Calculated properties

MnCo2Fe3 [P-3m1]; r2SCAN-L; density of electronic states g(E) within roughly 0.4 eV on either side of the Fermi level 0.802 states/eV per atom; spin polarization around the Fermi energy 25.25 %; maximum local spin moment 2.651 Bohr magnetons
Ag9AlZn2 [P4/mmm], neutral Zn-on-Ag antisite (site 2 of 4), simulation box of 24 atoms; HSE; density of electronic states g(E) within roughly 0.4 eV on either side of the Fermi level 0.271 states/eV per atom
willemite-II Si3N4 [I-43d], neutral N vacancy, 28-atom cell; HSE; calculated width of the largest electronic gap close to E_F 2.506 eV; calculated gap between the highest occupied and lowest unoccupied levels 0.000 eV; total magnetic moment per cell 1 Bohr magnetons; maximum local spin moment 0.047 Bohr magnetons; vs measured: undoped Si3N4 (Fd-3m): band gap 5.05 eV
CrB2 [P63/mmc], neutral Cr-on-B antisite (site 2 of 3), 48-atom cell; HSE; density of electronic states g(E) within roughly 0.4 eV on either side of the Fermi level 0.248 states/eV per atom
Ir2Rh3 [P-1], neutral Rh vacancy (site 1 of 3), Rh-rich case, periodic cell with 30 atoms; GGA-PBEsol (remark: doubtful: it relaxed to a cell whose proportions differ from the given one's by over 8%); defect formation enthalpy ΔH_f 2.16 eV
(100) BaS3 surface [Aea2], 10.3 Å slab; r2SCAN+SOC; specific surface energy 0.30 J/m²
Si4TaW [C2/m], neutral Ta vacancy, simulation box of 36 atoms; r2SCAN+SOC; density of electronic states g(E) within roughly 0.4 eV on either side of the Fermi level 0.275 states/eV per atom
(110) monoclinic fergusonite LuNbO4 surface, 4.7 Å slab; HSE; EA 1.87 eV
FLaO4Te [C2/m], neutral O vacancy (site 3 of 3), simulation box of 28 atoms; AM05; calculated width of the largest electronic gap close to E_F 2.674 eV; calculated gap between the highest occupied and lowest unoccupied levels 2.674 eV
Ge2Ru3Sc3Si [P-62m], neutral Si-on-Ru antisite, simulation box of 27 atoms; HSE; density of electronic states g(E) within roughly 0.4 eV on either side of the Fermi level 0.264 states/eV per atom
ordered RuCl2.5I0.5 [Amm2], Pt substitutional on Ru, sublattice concentration 1/8; rev-vdW-DF2 (remark: doubtful: it includes the strain energy of another functional's geometry); energy of substitution 0.78 eV
(010) Cd4MgSe2Te3 surface [Cm], 4.5 Å slab; GGA-PBEsol; IP 5.64 eV